Computed values

| formula | symmetry | lab value | method | result |
|---|---|---|---|---|
| Zn3Cd2HgTe6 | Cm | - | HSE06 | theoretical density 5.986 g/cm³; mean nearest-neighbour (NN) spacing 2.721 Å; unit cell dimension a 16.63 Å; cell length b 4.474 Å; lattice parameter c 10.74 Å; β (conventional cell) 105.6 ° |
| PdSeS | No. 198 | - | r2SCAN | theoretical density 6.410 g/cm³; mean nearest-neighbour (NN) spacing 2.319 Å; unit cell dimension a 6.085 Å; average distance from Se to its 4 nearest neighbors 2.508 Å; average distance from S to its 4 nearest neighbors 2.452 Å |
| Na2CaBr4 | No. 12 | - | PBEsol | theoretical density 3.231 g/cm³; mean nearest-neighbour (NN) spacing 2.853 Å; unit cell dimension a 14.77 Å; cell length b 4.233 Å; lattice parameter c 7.420 Å; β (conventional cell) 116.0 ° |
| W2Mo2RuRhCo10 | No. 44 | - | PBEsol | theoretical density 12.10 g/cm³; mean nearest-neighbour (NN) spacing 2.489 Å; unit cell dimension a 5.135 Å; cell length b 8.174 Å; lattice parameter c 8.850 Å; average distance from Rh to its 12 nearest neighbors 2.551 Å |
| Au5Cu3Ni | No. 42 | - | PBEsol | theoretical density 15.73 g/cm³; mean nearest-neighbour (NN) spacing 2.654 Å; unit cell dimension a 3.674 Å; cell length b 11.94 Å; lattice parameter c 11.87 Å; average distance from Cu to its 12 nearest neighbors 2.727 Å |
| PdNb2Te6 | No. 12 | - | r2SCAN+rVV10 | theoretical density 7.152 g/cm³; mean nearest-neighbour (NN) spacing 2.718 Å; unit cell dimension a 13.72 Å; cell length b 3.577 Å; lattice parameter c 11.26 Å; β (conventional cell) 117.3 ° |
| V2CrPd | No. 40 | - | PBEsol | theoretical density 8.265 g/cm³; mean nearest-neighbour (NN) spacing 2.414 Å; unit cell dimension a 4.722 Å; cell length b 6.638 Å; lattice parameter c 6.674 Å; average distance from Cr to its 14 nearest neighbors 2.735 Å |
| La8As3PSe4 | No. 5 | - | r2SCAN | theoretical density 6.043 g/cm³; mean nearest-neighbour (NN) spacing 3.027 Å; unit cell dimension a 8.682 Å; cell length b 17.34 Å; lattice parameter c 7.517 Å; β (conventional cell) 125.2 ° |
| ordered Sn0.6Si0.1Ge0.3 | No. 44 | - | r2SCAN | theoretical density 5.351 g/cm³; mean nearest-neighbour (NN) spacing 2.636 Å; unit cell dimension a 4.358 Å; cell length b 4.383 Å; lattice parameter c 31.14 Å; average distance from Si to its 4 nearest neighbors 2.578 Å |
| AgRh5Co6Al4 | Cm | - | PBEsol | theoretical density 8.943 g/cm³; mean nearest-neighbour (NN) spacing 2.453 Å; unit cell dimension a 10.20 Å; cell length b 7.789 Å; lattice parameter c 6.596 Å; β (conventional cell) 129.8 ° |
| SrCa3Y2O6 | No. 8 | - | r2SCAN | theoretical density 4.679 g/cm³; mean nearest-neighbour (NN) spacing 2.383 Å; unit cell dimension a 17.93 Å; cell length b 3.411 Å; lattice parameter c 5.922 Å; β (conventional cell) 109.3 ° |
| Li4Ba2AsP3 | Amm2 | - | PBEsol | theoretical density 3.894 g/cm³; mean nearest-neighbour (NN) spacing 2.639 Å; unit cell dimension a 6.275 Å; cell length b 6.271 Å; lattice parameter c 10.19 Å; average distance from As to its 5 nearest neighbors 2.596 Å |
| Cu21Si2Ge | No. 71 | - | r2SCAN | theoretical density 8.708 g/cm³; mean nearest-neighbour (NN) spacing 2.520 Å; unit cell dimension a 5.081 Å; cell length b 7.205 Å; lattice parameter c 15.24 Å; average distance from Si to its 12 nearest neighbors 2.529 Å |
| Sc3RhGaAl2Sn2 | Amm2 | - | r2SCAN | theoretical density 5.692 g/cm³; mean nearest-neighbour (NN) spacing 2.682 Å; unit cell dimension a 4.152 Å; cell length b 12.02 Å; lattice parameter c 7.000 Å; average distance from Sn to its 9 nearest neighbors 2.918 Å |
| MgHgZnCdS4 | Cm | - | PBEsol | theoretical density 4.823 g/cm³; mean nearest-neighbour (NN) spacing 2.403 Å; unit cell dimension a 13.29 Å; cell length b 4.009 Å; lattice parameter c 6.964 Å; β (conventional cell) 99.90 ° |
| Cu3AgNb4O12 | No. 1 | - | r2SCAN | theoretical density 6.311 g/cm³; mean nearest-neighbour (NN) spacing 1.937 Å; unit cell dimension a 5.217 Å; cell length b 5.617 Å; lattice parameter c 7.765 Å; average distance from Cu to its 3 nearest neighbors 2.008 Å |
| MgCdPbHgSe4 | No. 82 | - | PBEsol | theoretical density 5.914 g/cm³; mean nearest-neighbour (NN) spacing 2.645 Å; unit cell dimension a 6.242 Å; lattice parameter c 12.40 Å; average distance from Cd to its 4 nearest neighbors 2.633 Å; average distance from Pb to its 4 nearest neighbors 2.910 Å |
| RhCo2NiAg2 | P1 | - | PBEsol | theoretical density 10.41 g/cm³; mean nearest-neighbour (NN) spacing 2.480 Å; unit cell dimension a 5.104 Å; cell length b 5.339 Å; lattice parameter c 6.779 Å; average distance from Co to its 12 nearest neighbors 2.615 Å |
| Fe3RuCoNi2 | Amm2 | - | r2SCAN | theoretical density 8.953 g/cm³; mean nearest-neighbour (NN) spacing 2.438 Å; unit cell dimension a 2.924 Å; cell length b 4.028 Å; lattice parameter c 28.03 Å; average distance from Fe to its 8 nearest neighbors 2.491 Å |
| Ag4PdSn | No. 5 | - | r2SCAN | theoretical density 10.30 g/cm³; mean nearest-neighbour (NN) spacing 2.817 Å; unit cell dimension a 8.874 Å; cell length b 5.072 Å; lattice parameter c 5.426 Å; β (conventional cell) 119.9 ° |
| InGa4P3As2 | No. 44 | - | HSE06 | theoretical density 4.761 g/cm³; mean nearest-neighbour (NN) spacing 2.393 Å; unit cell dimension a 3.969 Å; cell length b 19.86 Å; lattice parameter c 5.631 Å; average distance from Ga to its 4 nearest neighbors 2.412 Å |
| NbWRh2Ni4 | No. 65 | - | r2SCAN | theoretical density 11.69 g/cm³; mean nearest-neighbour (NN) spacing 2.599 Å; average distance from W to its 12 nearest neighbors 2.610 Å; average distance from Nb to its 12 nearest neighbors 2.633 Å |
| BaGaGeSb3 | No. 11 | - | r2SCAN | theoretical density 5.557 g/cm³; mean nearest-neighbour (NN) spacing 2.850 Å; unit cell dimension a 9.345 Å; cell length b 4.395 Å; lattice parameter c 9.484 Å; β (conventional cell) 98.27 ° |
| Zr4CoNi3Ge4 | No. 121 | - | PBEsol | theoretical density 8.018 g/cm³; mean nearest-neighbour (NN) spacing 2.530 Å; unit cell dimension a 5.363 Å; lattice parameter c 12.82 Å; average distance from Co to its 12 nearest neighbors 2.641 Å; average distance from Ni to its 12 nearest neighbors 2.644 Å |
| TiAg8 | No. 139 | - | r2SCAN | theoretical density 9.689 g/cm³; mean nearest-neighbour (NN) spacing 2.897 Å; unit cell dimension a 8.732 Å; lattice parameter c 4.094 Å; average distance from Ag to its 12 nearest neighbors 2.907 Å |
| spinel ZnSc2Se4 | - | a = 10.942 Å (powder XRD) | r2SCAN | theoretical density 4.691 g/cm³; mean nearest-neighbour (NN) spacing 2.535 Å; unit cell dimension a 11.01 Å; average distance from Zn to its 4 nearest neighbors 2.467 Å |
| Ta4MnNb5Ni2 | No. 12 | - | r2SCAN | theoretical density 11.49 g/cm³; mean nearest-neighbour (NN) spacing 2.667 Å; unit cell dimension a 8.812 Å; cell length b 5.246 Å; lattice parameter c 8.921 Å; β (conventional cell) 107.5 ° |
| InGa5PAs5 | No. 8 | - | r2SCAN | theoretical density 5.178 g/cm³; mean nearest-neighbour (NN) spacing 2.437 Å; unit cell dimension a 17.59 Å; cell length b 4.037 Å; lattice parameter c 8.066 Å; β (conventional cell) 103.2 ° |
| K6Na6Bi3Sb | No. 8 | - | PBEsol | theoretical density 3.209 g/cm³; mean nearest-neighbour (NN) spacing 3.357 Å; unit cell dimension a 23.49 Å; cell length b 5.599 Å; lattice parameter c 9.685 Å; β (conventional cell) 114.3 ° |
| ZnCd3Ta2N6 | No. 12 | - | PBEsol | theoretical density 9.698 g/cm³; mean nearest-neighbour (NN) spacing 2.103 Å; unit cell dimension a 5.552 Å; cell length b 9.748 Å; lattice parameter c 5.517 Å; β (conventional cell) 103.3 ° |
| GdBiSO2 | No. 8 | - | PBEsol | theoretical density 7.204 g/cm³; mean nearest-neighbour (NN) spacing 2.314 Å; unit cell dimension a 8.581 Å; cell length b 10.91 Å; lattice parameter c 4.251 Å; β (conventional cell) 94.24 ° |
| TaRuRh2 | Cmcm | - | r2SCAN | theoretical density 14.01 g/cm³; mean nearest-neighbour (NN) spacing 2.697 Å; unit cell dimension a 5.471 Å; cell length b 9.607 Å; lattice parameter c 4.400 Å; average distance from Rh to its 12 nearest neighbors 2.734 Å |